DFT (r2SCAN) gives Ca₂AgSi₃ in Fmmm, no. 69 a volume of 21.5 Å³ per atom. In experiments on it, the volume is 21.55 Å³/atom (diffraction).

r2SCAN+U predicts that Mo₃(P₂O₇)₂ in P1̄, no. 2 (remark: the magnetic order is undecided) has a largest atomic moment of 2.44 μB, a magnetisation of 0.09 T and a lead of parallel spins over the best other order of -4 meV per magnetic atom.

r2SCAN+U gives La₂MoO₆ in C2/c, no. 15 (remark: without LO-TO splitting) a highest zone-center phonon of 853 cm⁻¹.

DFT (r2SCAN) gives KPa2ScP4 in R-3m a volume of 23.9 Å³ per atom.

DFT (r2SCAN) predicts that a (210)-oriented Ba₃Ta₅O₁₅ surface in P4/mbm, no. 127 has a surface energy of 1.24 J/m².

r2SCAN+rVV10 gives ThSbF in I4₁md, no. 109 a magnetic moment of 0.00 μB per atom.

r2SCAN+rVV10 predicts that a (210)-oriented InAl₃Sb₄ surface in Pmn2₁, no. 31 has a surface energy of 0.62 J/m².

DFT (PBEsol) predicts that Zr₅Cd₄SnB₈ in R3m, no. 160 has a formation energy of -0.76 eV per atom.

DFT (r2SCAN) predicts that NaPdIn₂ in Fm3̄m, no. 225 has a formation energy of -0.33 eV per atom.

DFT (r2SCAN) gives RbBa₂IO₆ in R3̄, no. 148 a density of 5.61 g/cm³, an energy above competing phases of 27 meV/atom and a cohesive energy of 4.20 eV/atom.

DFT (r2SCAN) predicts that Ca2PdAu in Amm2 has a volume of 24.3 Å³ per atom.

DFT (r2SCAN) gives the (110) surface of Na3Ca12Bi4Se3Br9 in Pm-3n a surface energy of 0.47 J/m².

DFT (r2SCAN) predicts that L12-ordered Cu₃Ag has a formation energy of 0.10 eV per atom.

DFT (r2SCAN) gives a (001)-oriented Ba₂SrLa₂Al₂O₉ surface in I4/mmm, no. 139 an ionization energy of 2.44 eV.

DFT (r2SCAN) predicts that a neutral vacancy on the O sublattice in K₁₂BiNb₃O₁₆ in R3m, no. 160 has a change of the net moment by a vacancy of 0.00 μB.

r2SCAN+rVV10, against HSE06's band edges predicts that a substitutional P impurity at the S site in Cs₂MgHg₂S₄ in Ibam, no. 72 has a peak energy of the acceptor's emission of 1.37 eV and a defect's classical barrier to capture of 0.63 eV.

DD-r2SCANH with spin-orbit coupling predicts that CaYAlTiO6 in Pc has a calculated band gap of 5.80 eV.

DFT (r2SCAN) predicts that Ti₄Mo₅Al₂₃ in P4/mmm, no. 123 (remark: the magnetic order is undecided) has a magnetic moment of 0.00 μB per atom.

r2SCAN+rVV10 predicts that beryllium telluride (BeTe) in Pnnm, no. 58 has a density of 4.83 g/cm³ and a cohesive energy of 3.58 eV/atom. As measured, BeTe (F-43m) has a cohesive energy of 661 kJ/mol (heats of formation). As measured, BeTe (zincblende, F-43m) has a density of 5.09 g/cm³ (calculated (X-ray) density).

DFT (r2SCAN) gives In₃AlO₆ in Ia3̄, no. 206 a density of 6.51 g/cm³, an energy above competing phases of 69 meV/atom and a cohesive energy of 4.93 eV/atom.

r2SCAN with independent particles and HSE06's gap, at 589 nm predicts that orthorhombic YF3 in Pnma (gap: HSE06, wavelength: 589, thickness: 500) has a refractive index at 589 nm, if that lies below the direct gap of 1.57 and a birefringence at 589 nm, if that lies below the direct gap of 0.036.

DFT (r2SCAN) predicts that V₅ReSi₂ in P4̄m2, no. 115 has a volume of 12.9 Å³ per atom.

DFT (r2SCAN) gives the (111) surface of cesium tellurium iodide (Cs₂TeI₆) in Fm3̄m, no. 225 a surface energy of 0.07 J/m².

DFT (r2SCAN) predicts that PdPt₅ in C2/m, no. 12 has a formation energy of -0.02 eV per atom.

DFT (r2SCAN) gives NdYBI₈ in C2, no. 5 a formation energy of -1.20 eV per atom.

r2SCAN+rVV10 predicts that BaZnAs2 in Pnma has a magnetic moment of 0.00 μB per atom.

DFT (r2SCAN) predicts that KRh₅P₃ in P4/nmm, no. 129 has a magnetic moment of 0.00 μB per atom.

r2SCAN+rVV10 gives tetragonal inverse spinel magnesium orthostannate a formation energy of -2.57 eV per atom.

DFT (r2SCAN) gives LiCu₂BeAlTe₄ in Pnma, no. 62 a volume of 23.3 Å³ per atom.

r2SCAN+rVV10 predicts that Ba₃MgIr₂ in Fd3̄m, no. 227 has a density of 8.31 g/cm³, a cohesive energy of 3.96 eV/atom and a states at Fermi level of 0.546 per eV per atom.

DFT (r2SCAN) gives SrTa4O11 in P6322 an energy of a vacancy of O in a face of 5.38 eV.

DFT (r2SCAN) gives Ca3WO6 in R3 a formation energy of -3.05 eV per atom. Measurements on Ca3WO6 (P21/c) find a formation enthalpy of -2930 kJ/mol (298 K, thermochemical tables).